Computed values

hexagonal close-packed osmium, biaxially strained by +0.8% in the (0001) plane by PBEsol => resistivity at 300 K 7.3 μΩ cm [measured: unstrained Os (hexagonal, P63/mmc): resistivity = 9.5 μΩ cm (298 K)]
rock-salt NaBr [Fm-3m] by r2SCAN => hole mass (harmonic mean over directions) 1.041 m_e
indium(III) phosphide (InP), biaxially strained by -0.75% in the (001) plane by GLLB-SC => mean electron effective mass 0.08 electron masses [measured: unstrained InP (F-43m): electron mass = 0.077 m_e (at Γ)]
HfNb2CN2 [P-3m1] by PBEsol => density of states within about 0.2 eV of the Fermi level 0.378 states/eV per atom, shear modulus (Hill average) 174.9 GPa, Young's modulus (Hill average) 438.8 GPa, elastic constant C11 516.8 GPa, elastic constant C12 152.5 GPa, elastic constant C13 217.1 GPa
hcp yttrium by MEAM (force field) => volume 33.2 Å³ per atom [measured: volume = 33.18 Å³/atom (diffraction)]
hcp zinc [P6₃/mmc] by r2SCAN => volume 14.4 Å³ per atom [measured: volume = 15.21 Å³/atom (diffraction)]
HfSiC₂ [R3m] by PBE (remark: doubtful) => hole mass (harmonic mean over directions) 1.294 m_e
Al₃BN₂P₂ [P4̄m2], +2.4% uniaxial strain parallel to [001] by r2SCAN => energy relative to the unstrained cell 3.604 meV/atom, uniaxial stress, positive in tension 3.949 GPa